With hybrid DFT (HSE06), we obtain for Ba$_{2}$O$_{2}$Sb$_{2}$Se$_{3}$ (C2/m) a theoretical bandgap of 1.4 eV. Calculations on C$_{8}$H$_{17}$Cl$_{4}$N$_{3}$O$_{4}$Sn (Ima2) with hybrid DFT (HSE06) yield a theoretical bandgap of 5.1 eV. With hybrid DFT (HSE06), we obtain for K$_{2}$Pt(H$_{2}$O$_{2}$)(CN)$_{4}$ (C2/c) a theoretical bandgap of 2.4 eV. With hybrid DFT (HSE06), we obtain for Sr$_{2}$CrNbO$_{6}$ (strontium chromium niobium oxide) (C2/m) a theoretical bandgap of 3.4 eV. When Sr2CrNbO6 (Fm-3m) is measured, the band gap is 2.36 eV (diffuse reflectance). Calculations on RbHg$_{2}$F$_{5}$ (rubidium mercury fluoride) (Cmcm) with hybrid DFT (HSE06) yield a theoretical bandgap of 3.1 eV. With hybrid DFT (HSE06), we obtain for ClFPu (P$\bar{6}$m2) a theoretical bandgap of 1.1 eV. Calculations on ZrTi$_{2}$Pd$_{3}$ intermetallic (P4/mmm) with DFT (r2SCAN) yield a theoretical bandgap of 0.0 eV. Calculations on BPSe4 (P222) with hybrid DFT (HSE06) yield a theoretical bandgap of 2.2 eV. With r2SCAN+rVV10, we obtain for Cs$_{3}$Y$_{2}$BiSe$_{6}$ (cesium yttrium bismuth selenide) (C2/m) a theoretical bandgap of 2.5 eV. With r2SCAN+U, we obtain for CaLa$_{2}$CrO$_{6}$ (calcium lanthanum chromium oxide) (P$\bar{1}$) a theoretical bandgap of 0.9 eV. With DFT (r2SCAN), we obtain for SrScAu intermetallic (P4/nmm) a theoretical bandgap of 0.0 eV. Calculations on SrLa$_{2}$Te$_{4}$ (strontium lanthanum telluride) (Cmcm) with r2SCAN+rVV10 yield a theoretical bandgap of 1.1 eV.